At the DFT (PBEsol) level, the (11-20) CaAl2Si2 surface (space group #164) (film thickness 4.1 Å) shows a calculated smallest direct gap of 0.872 eV.
According to DFT (PBEsol), the (110) surface of Ti2CN (space group P4/mmm) (10.6 Å film) has a surface energy of 1.68 J/m2.
At the SevenNet-0 (machine-learned potential) level, a Ge-for-N substitution in nitratine (NaNO3) (space group #167) (on 1 of 6 sublattice sites) shows a substitution energy of -0.76 eV.
According to PBE+D3(BJ), a two-dimensional structure of rhombohedral MoS2 (layer count 1) has a cleavage energy of 0.53 J/m2.
At the r2SCAN meta-GGA level, La4CrWO12 (space group #38) (remark: doubtful: it includes the strain energy of another functional's geometry) shows an energy of mixing from La2CrO6 and La2WO6 in the I-42m structure of 6.494 meV/atom.
According to PET-OMAD-S (machine-learned potential), CuAlTe2 (space group #122) has a volume of 27.0 Å³/atom.
At the LDA+SOC level, SnGe (space group F-43m) shows a density of states within about 0.4 eV of the Fermi level of 0.070 states/eV per atom.
According to rev-vdW-DF2, CrNbSe4 (space group #10) has a density of states within about 0.2 eV of the Fermi level of 0.462 states/eV per atom, a spin polarisation near the Fermi level of 13.33 % and a largest spin moment on one atom of 2.447 μB.
At the DFT (PBEsol) level, the (110) HfTi2N3 surface (space group #139) (film thickness 6.5 Å) shows a mean distance to the nearest neighbour of 2.064 Å, a distance between the film's outermost nuclei of 4.537 Å and a shortest distance between two atoms of 1.980 Å.
According to PET-OMat-S (machine-learned potential), Cs3Sb2I9 (space group P-3m1) has a volume of 49.6 Å³/atom. Experiment gives Cs3Sb2I9 (P-3m1) a volume of 46.04 Å³/atom (diffraction).
At the DFT-LDA level, a neutral Sb-site vacancy in BiSbSeTe2 (space group #2) (vs. pure elements, 30 atoms/cell) (remark: doubtful: it includes the strain energy of another functional's geometry) shows a defect formation energy of 2.64 eV.
According to DFT (PBEsol), ordered Mg0.5Zn0.5Se0.25Te0.75 (space group #6) has a mean electron mass of 0.11 m_e.
According to PBE+D3(BJ), TaReS4 (space group Pm) has an energy of formation of -1.03 eV/atom.
At the r2SCAN meta-GGA level, a P-for-C substitution in zinc-blende GeC (space group #216) (12.5% P-doped) shows a lattice constant a of 4.685 Å, a mean distance from the doped site to its 4 nearest neighbours of 2.252 Å and a change in volume per atom of 7.641 %.
At the DFT (PBE) level, Ta2WMo2 (space group #107) (remark: doubtful: it includes the strain energy of another functional's geometry) shows an energy of formation of -0.16 eV/atom.
At the MACE-MPA-0 (machine-learned potential) level, NbSnSe2S2 (space group #10) (remark: doubtful: it includes the strain energy of another functional's geometry) shows an energy of formation of -0.58 eV/atom.
According to DFT (PBE), tetragonal SrTiO3 has an energy of formation of -3.15 eV/atom. In experiments on SrTiO3 (cubic, Pm-3m), the formation enthalpy is -1684 kJ/mol.
According to r2SCAN meta-GGA, ScIn3Al2N6 (space group #8) has a volume of 13.6 Å³/atom.
According to PBE+D3(BJ), a sheet of TiSeTe (space group P3m1) (2 layers) has a cleavage energy of 0.60 J/m2.
At the DFT (PBE) level, the (110) surface of chalcopyrite CuGaSe2 (space group I-42d) (9.8 Å film) (remark: doubtful: it includes the strain energy of another functional's geometry) shows a surface energy of 0.31 J/m2.
According to DFT (PBE), a neutral O-site vacancy (next to 2 Hf) in ordered Hf0.5Zr0.5O2 (space group #115) (vs. pure elements, 24 atoms/cell) (remark: doubtful: it includes the strain energy of another functional's geometry) has a defect formation energy of 5.96 eV.
According to PET-OMat-S (machine-learned potential), InGaBAl3P6 (space group #8) has a volume of 20.0 Å³/atom.
According to r2SCAN+rVV10, SnCSi6 (space group #160) (remark: doubtful: it includes the strain energy of another functional's geometry) has an energy of formation of 0.28 eV/atom.
According to SCAN, TaNb4VN6 (space group #174) has an energy of formation of -1.30 eV/atom.